Computed values

Experimentally, unstrained ZrH (P42/mmc) has a volume of 13.01 Å³/atom (diffraction). Within DFT (LDA), γ-zirconium monohydride [#131] (biaxial ε∥ = -0.8%, (001) plane) is found to have a volume per atom of 12.3 A^3/atom.

Mg2TlY3 [#164] was studied in mBEEF, where its volume per atom equals 27.2 A^3/atom.

Within DFT (LDA), carbon ditelluride [#136] (under 2 GPa pressure) is found to have a volume per atom of 27.0 A^3/atom.

F2GaH4Lu [#139] was studied in SevenNet-l3i5 (machine-learned potential), where its ΔHf equals -1.19 eV per atom.